ScNi2P2 [P-3m1] by r²SCAN+rVV10 → ΔE<sub>f</sub> -0.99 eV per atom
rhombohedral CaCAs<sub>2</sub> [R-3m] by DFT-PBEsol → calculated bandgap 0.54 eV
tetragonal HfSnO<sub>4</sub> [I-4m2] by DFT (r2SCAN) → a-axis lattice constant 3.959 Å, cell length c 10.58 Å, crystal density 7.230 g cm⁻³, mean nearest-neighbour distance 2.048 Å
rutile-type iridium oxide by mBEEF → DOS near E<sub>F</sub> (about ±0.2 eV) 0.480 states/eV per atom
orthorhombic HfMo<sub>3</sub>Zr<sub>2</sub>C<sub>2</sub>N<sub>4</sub> [Amm2] by PET-OMat-S (machine-learned potential) → mean atomic volume 11.3 Å3/atom
monoclinic BiSbSTeSe [Cm] by r²SCAN+D3(BJ) → mean Te–neighbor distance (3 nearest neighbors) 3.082 Å, mean Se–neighbor distance (3 nearest neighbors) 2.940 Å
orthorhombic TaVGa [Imma] by DFT (r2SCAN) → DOS near E<sub>F</sub> (about ±0.2 eV) 0.673 states/eV per atom
monoclinic Rb<sub>2</sub>SiF<sub>2</sub>Cl<sub>4</sub> [C2/m] by DFT (r2SCAN) → direction-averaged optical dielectric constant 2.338, polarization-averaged long-wavelength refractive index 1.529
B1 aluminum arsenide by DFT-PBEsol → ΔE<sub>f</sub> -0.23 eV per atom; vs measured: AlAs (zincblende, F-43m): formation enthalpy -116.3 kJ/mol, or -0.6027 eV/atom (300 K)
rhombohedral Zn<sub>7</sub>S<sub>4</sub>Se<sub>3</sub> [R3m] by DFT-PBEsol → lowest zone-center optical phonon frequency (negative if imaginary) 31.46 cm^-1, direction-averaged optical dielectric constant 6.594, average lattice thermal conductivity at room temperature 13.68 W m-1 K-1, basal-plane (⊥ c) lattice thermal conductivity at room temperature 14.74 W m-1 K-1, κ<sub>ph</sub> ∥ c at room temperature 11.56 W m-1 K-1, lattice thermal conductivity (κ<sub>xx</sub> + κ<sub>yy</sub> + κ<sub>zz</sub>)/3 at room temperature with one isotope per element 14.26 W m-1 K-1
monoclinic In<sub>5</sub>N<sub>2</sub>PSbAs [Cm] by HSE03 → calculated bandgap 0.00 eV
monoclinic Ba<sub>2</sub>SrNiO<sub>4</sub> [C2/c] by hybrid DFT (HSE06) → mean Ba–neighbor distance (7 nearest neighbors) 2.775 Å, mean Sr–neighbor distance (7 nearest neighbors) 2.699 Å
Ga2AlSb3 [Cmc21] by DFT-PBEsol → ΔE<sub>f</sub> -0.11 eV per atom
Tl2SBr5Cl [I4mm] by DFT-PBEsol → maximum zone-centre vibrational frequency of the computational cell 311.2 cm^-1
tetragonal ordered Sc<sub>0.5</sub>In<sub>0.25</sub>Al<sub>0.25</sub>N [P4mm], +2.25% biaxial strain in the (001) plane, other dimensions held by DFT (r2SCAN) → calculated bandgap 0.74 eV
tetragonal CuInGeS<sub>4</sub> [I-4], +3% biaxial strain in the (100) plane by hybrid DFT (HSE06) → calculated bandgap 2.17 eV
monoclinic ordered Ba<sub>2</sub>Si<sub>0.5</sub>Ge<sub>0.5</sub>S<sub>2</sub>Se<sub>2</sub> [Pm], +0.75% uniaxial strain along [010] by DFT (r2SCAN) (remark: without LO-TO splitting) → highest optical phonon frequency at Γ 517 cm^-1
trigonal lanthanum oxide (La<sub>2</sub>O<sub>3</sub>) [P-3m1], at 8 GPa by DFT-PBEsol (remark: without LO-TO splitting) → highest optical phonon frequency at Γ 460 cm^-1; vs measured: La2O3 (P-3m1) at ambient pressure: highest zone-centre phonon 408 cm⁻¹ (single crystal, Raman spectroscopy)
trigonal ordered In<sub>0.75</sub>Ga<sub>0.25</sub>P<sub>0.25</sub>As<sub>0.75</sub> [P3m1] by r²SCAN+SOC → mean atomic volume 26.3 Å3/atom
monoclinic HfW [P2<sub>1</sub>/m], on the lattice of TiW by LAK → DOS near E<sub>F</sub> (about ±0.2 eV) 0.838 states/eV per atom, average v<sub>F</sub> 4.371 10⁵ m/s
trigonal TlGaAlP<sub>3</sub> [P3m1] by hybrid DFT (HSE06) → calculated E<sub>g</sub> (direct) 1.340 eV
SrPbTeO6 [P312] by rev-vdW-DF2 → calculated bandgap 1.81 eV
cubic BaSrAgBi [F-43m], at 6 GPa by DFT-PBEsol → mean atomic volume 29.0 Å3/atom
Ta7W [Cmmm] by DFT (r2SCAN) (remark: without LO-TO splitting) → highest optical phonon frequency at Γ 176 cm^-1
triclinic POF [P1] by rVV10 → maximum zone-centre vibrational frequency of the computational cell 871.6 cm^-1
trigonal Ca<sub>2</sub>H<sub>3</sub>Br [P-3m1] by DFT-PBEsol → lowest zone-center optical phonon frequency (negative if imaginary) 106.8 cm^-1, direction-averaged optical dielectric constant 5.182, polarization-averaged long-wavelength refractive index 2.276
monoclinic Cs<sub>2</sub>PbBr<sub>4</sub> [C2/m], -1% biaxial strain in the (010) plane by hybrid DFT (HSE06) → calculated E<sub>g</sub> (direct) 3.869 eV
orthorhombic Ge<sub>2</sub>Si [Imm2], -4.5% uniaxial strain along [001], other dimensions held by TM (remark: doubtful: the cell isn't fully relaxed) → E<sub>strained</sub> − E<sub>unstrained</sub> 18.45 meV atom⁻¹, uniaxial normal stress (compression negative) -6.000 GPa
orthorhombic MgZn<sub>2</sub>Ge<sub>3</sub> [Cmmm] by hybrid DFT (HSE06) → lowest zone-center optical phonon frequency (negative if imaginary) 49.80 cm^-1
tetragonal CsAgC<sub>2</sub> [P4/mmm] by DFT (r2SCAN) (remark: without LO-TO splitting) → highest optical phonon frequency at Γ 2010 cm^-1; vs measured: CsAgC2 (P42/mmc): highest zone-centre phonon 1965 cm⁻¹ (powder, Raman)
cubic RhNiCu<sub>2</sub> [Fm-3m], on the lattice of RhNiZn2 by DFT-PBEsol → DOS near E<sub>F</sub> (about ±0.2 eV) 1.431 states/eV per atom, average v<sub>F</sub> 1.771 10⁵ m/s, spin polarisation near the Fermi level -67.29 %, maximum atom-resolved spin moment 0.624 μB, unscreened plasma energy averaged over polarisation directions 4.614 eV, mean ρ<sub>0</sub> × λ over crystal directions 7.692 10⁻¹⁶ Ω m²
VCrNi10 [C2/m] by DFT-PBEsol → DOS near E<sub>F</sub> (about ±0.4 eV) 1.307 states/eV per atom, spin polarisation near the Fermi level 8.29 %, Voigt–Reuss–Hill shear modulus 108.0 GPa, E<sub>Hill</sub> 280.9 GPa, maximum zone-centre vibrational frequency of the computational cell 307.5 cm^-1, maximum atom-resolved spin moment 1.128 μB